Calculated properties

compound, symmetry, experiment, theory, cell volume per atom [Å3/atom]
tetragonal La2Pd2O5, P42/m, volume 14.05 Å³/atom (diffraction), r2SCAN, 14.1
rhombohedral Sr4PbO6, R-3c, -, r2SCAN, 16.1
orthorhombic Zn6S5Se, C222, -, AM05, 20.2
tetragonal Ti2TaGe2, P4/mbm, -, r2SCAN+D3(BJ)-ATM, 15.8
Zn5SSe4, I-4, -, PBEsol, 21.7
monoclinic LaScH2I4, C2/m, -, PET-MAD-S 1.6+D3(BJ) (machine-learned potential), 26.7
rhombohedral AgAu3In4O8, R-3m, -, r2SCANh, 14.6
cubic magnesium monoxide, Fm-3m, volume 9.34 Å³/atom (diffraction), rev-vdW-DF2, 9.4